Calculated properties

Formula, Symmetry, Case, Method, Computed band-gap energy [eV], observed
HgSeTe2Zn2, P3m1, in the PbZn2SeTe2 lattice, r2SCAN, 0.00, -
IrMnNiTa, Pmmm, -, PBEsol+SOC, 0.00, -
HfNV2, Cmmm, -, PBEsol+DMFT, 0.00, -
H4I2NiO2, Pmna, at 2.5 GPa, revM06, 4.18, -
Au2Ge, Fm-3m, -, AM05, 0.00, -
B2Ru3Y, P6/mmm, -, HSE06, 0.00, "band gap 0 eV (a metal, no gap)"
MgCd2Hg2Te5, Imm2, +4.5% biaxial strain in the (001) plane, r2SCAN0, 1.44, -
AuCuK2Se2, C2/m, -, PBEsol+U, 1.65, -